Simulation summary

Crystal & Space group & Case & Theory & Remark & Formation energy [eV/atom] & experiment \\
\hline
BiSbTe3 & C2/m & 2D sheet, 1 monolayer & PET-OMAD-S+D3(BJ) (machine-learned potential) & - & -0.03 & - \\
NbWS4 & Cm & 2D sheet, 1 monolayer & r²SCAN+rVV10+SOC & doubtful: it includes the strain energy of another functional's geometry & -1.05 & - \\
RbHInBP2O9 & P-1 & - & PBE & - & -2.12 & - \\
1T-TaS2 & P-3m1 & sheet, 1 layer & PET-OMat-S (machine-learned potential) & doubtful: it includes the strain energy of another functional's geometry & -1.04 & - \\
NiAs-type CrSb & P6_3/mmc & - & LDA & doubtful: it includes the strain energy of another functional's geometry & 0.31 & formation enthalpy -6 kJ/mol (give or take 0.028, at 298 K, by direct synthesis calorimetry) \\
Hf3Mo2WC3N3 & P31m & - & r2SCAN & doubtful: it includes the strain energy of another functional's geometry & -0.74 & - \\
ScAl3O6 & Cm & - & LDA & - & -3.40 & - \\
ordered Mg0.75Zn0.25Te0.25Se0.75 & Imma & - & r2SCAN & - & -1.07 & - \\
ordered Hf0.5Zr0.5NI & R3m & 2D sheet, 1 monolayer & r²SCAN+rVV10 & doubtful: it includes the strain energy of another functional's geometry & -1.79 & - \\
YScAl3N5 & Cm & - & revTPSS & doubtful: it includes the strain energy of another functional's geometry & -1.34 & - \\
ordered AuBr0.25Cl0.75 & Imm2 & - & r²SCAN+D3(BJ) & doubtful: it includes the strain energy of another functional's geometry & -0.27 & - \\
CuSnO2 & P4mm & - & SevenNet-l3i5 (machine-learned potential) & doubtful: it includes the strain energy of another functional's geometry & -0.85 & - \\
CdMg3SeS3 & Pmm2 & - & PET-MAD-S 1.6 (machine-learned potential) & - & -1.43 & - \\
TaSTe & F-43m & - & LDA & doubtful: it includes the strain energy of another functional's geometry & -0.74 & - \\
SiGe3O8 & P3m1 & - & SevenNet-l3i5 (machine-learned potential) & - & -1.81 & - \\
ordered Ge0.5Si0.5O2 & I4_1md & - & LDA & doubtful: it includes the strain energy of another functional's geometry & -2.58 & - \\
Ga2LaYO6 & R32 & - & PBEsol & - & -2.75 & - \\
LiTlGe & P63mc & - & MACE-MPA-0 (machine-learned potential) & - & -0.02 & - \\
AgCuAl2 & Cm & - & PET-OMAD-S (machine-learned potential) & - & -0.10 & - \\
WGeSi & Cmmm & - & PBE & - & -0.10 & - \\
ordered SnS1.25Se0.75 & Pm & 2D sheet, 1 monolayer & PET-OMAD-S+D3(BJ) (machine-learned potential) & - & -0.38 & - \\
ordered GaTe0.5Se0.5 & R3m & - & PBE & doubtful: it includes the strain energy of another functional's geometry & -0.44 & - \\
SbGaSe2Te & R3m & - & PBE & doubtful: it includes the strain energy of another functional's geometry & -0.25 & - \\
HfSnGeSi3N8 & Pm & - & PBEsol & doubtful & -0.75 & - \\